MoPt2 (Immm), -1% uniaxial strain along [100]
functional: MEAM (force field)
E_strained − E_unstrained: 1.397 meV/atom
longitudinal stress in uniaxial tension (+) or compression (−): -2.917 GPa

ordered Cd0.2Hg0.8Se (I-4, No. 82)
functional: PBEsol
volume: 28.7 Å3/atom

HgPbF6 (R-3, No. 148), on the lattice of HgSnF6
functional: HSE06
theoretical direct band gap: 3.108 eV

Y3AgGa2 (P4/mmm, No. 123), on the lattice of Sc3AgGa2
functional: PET-OMat-S (machine-learned potential)
remark: doubtful: it relaxed to a cell whose proportions differ from the given one's by over 8%; without LO-TO splitting
highest optical phonon frequency at Γ: 218 cm-1

AgCuCl6 (R-3)
functional: LDA
remark: without LO-TO splitting
highest optical phonon frequency at Γ: 304 cm-1

Pb3MgSe4 (P4/mmm, No. 123)
functional: HSE06
CBM effective mass: 0.15 m_e

Cd5Hg2S6Se (Imm2), +2% uniaxial strain along [100], other dimensions held
functional: PBEsol
remark: without LO-TO splitting
highest optical phonon frequency at Γ: 274 cm-1

ordered Mg0.25Cd0.25Zn0.5O (I-42m, No. 121)
functional: vdW-DF3-opt2
CBM effective mass: 0.17 m_e

Cu2MnZrTe4 (Fmm2)
functional: PBEsol
CBM effective mass: 0.49 m_e

fluorite-type MgF2
functional: HSE06
theoretical direct band gap: 9.467 eV
measured: MgF2 (P42/mnm): band gap 12.4 eV (reflectance)

Nb2IrCu (P4/mmm, No. 123), on the lattice of Nb2IrPd
functional: HSE06
DOS near EF (about ±0.2 eV): 0.719 states/eV per atom
average Fermi velocity: 5.308 10⁵ m/s

MgSnO2 (I4mm, No. 107), +1% biaxial strain in the (100) plane
functional: rVV10
volume: 17.7 Å3/atom